[DFT-r2SCAN] AgGaO2 in I-42d: volume per atom = 13.5 Å³ per atom; vs measured: AgGaO2 (Pna21): volume 13.59 Å³/atom (293 K, diffraction)
[DFT-r2SCAN] orthorhombic GeSiTi in Fdd2: volume per atom = 14.9 Å³ per atom
[DFT-r2SCAN] Ti4Ge3Si in P21/m: volume per atom = 15.6 Å³ per atom
[r²SCAN+rVV10] monoclinic As₃LiSn₂ in Cc: volume per atom = 26.4 Å³ per atom